Simulation summary

Crystal  Symmetry  Case  experiment  Theory  Cell volume per atom [A^3/atom]
Hf3Te2  I4/mmm  -  -  optPBE-vdW  25.7
Zn3Cd2Te5  I-4m2  -  -  PET-OMat-S (machine-learned potential)  32.1
Pb2SnTa9  C2/m  -  -  HSE  18.9
Pt6Nb2TaMg3  Cmmm  -  -  r²SCAN  15.8
PbCa4TeSe4  I4/m  -  -  GGA-PBEsol  27.2
InAg2Ca  Fm-3m  -  -  r²SCAN  21.5
Al2CuTi  P4/mmm  -  -  GGA-PBEsol  14.3
In2Ga2S3Se  R3m  -  -  optB88-vdW  25.7
Nb2Ta2CN  P3m1  -  -  r²SCAN  13.7
SnInAlSrO6  R3  (11-20) plane strained biaxially by +2%  -  PET-OMat-S (machine-learned potential)  15.3
Ni2BaP2  I4/mmm  (001) plane strained biaxially by +1.2%  -  HSE12  18.8
Cs2SeI4  I4/mmm  (001) plane strained biaxially by -2.4%  -  optB88-vdW  49.9
AgSrP  P63/mmc  -  volume 23.09 Å³/atom (diffraction)  PBEsol+D3(BJ)  21.4
BaSnF6  R-3  -  -  r²SCAN  14.6
AlPd2Nb  P4/mmm  at 6 GPa  -  HSE  14.6
NbSe2Cl2  C2/m  -  NbSe2Cl2 (P-1): volume 23.68 Å³/atom (diffraction)  r2SCAN+D3(BJ)-ATM+SOC  23.6